Ga4PAs2Sb [Amm2] by PET-OMat-S (machine-learned potential) → incompressibility 57 GPa
orthorhombic germanium monosulfide by optB88-vdW → incompressibility 31 GPa [experiment: bulk modulus 40.7 GPa (alpha-SnS type)]
rhombohedral In5Al2Sb7 [R3m] by MACE-MPA-0 (machine-learned potential) → incompressibility 42 GPa
trigonal CdZnSe2 [P3m1] by PBE+D3 → incompressibility 55 GPa
orthorhombic Fe9PtPd2 [Cmmm] by EAM (force field) → incompressibility 145 GPa
hexagonal Ir5B4 [P6_3/mmc] by PET-OMat-S (machine-learned potential) → incompressibility 294 GPa [experiment: Ir5B4 (I41/a): bulk modulus 310 GPa (powder, synchrotron XRD in diamond anvil cell)]
NaCl-type indium monoselenide by PBE → incompressibility 51 GPa [experiment: bulk modulus 51.2 GPa (rock-salt, high-pressure phase, equation of state extrapolated to zero pressure, powder XRD)]
cubic Ge5C3 [P-43m] by PBE → incompressibility 124 GPa
trigonal Ge7C [P3m1] by PBEsol → incompressibility 78 GPa
zinc-blende titanium carbide [F-43m] by r2SCAN → incompressibility 173 GPa [experiment: TiC (Fm-3m): bulk modulus 241 GPa (single crystal, 298 K)]
trigonal Zr10AlGaSi6 [P-31m] by PET-MAD-S 1.6 (machine-learned potential) → incompressibility 120 GPa
tetragonal Ga3PSb2 [I-4m2], on the lattice of Ga3AsSb2 by MACE-MPA-0 (machine-learned potential) → incompressibility 46 GPa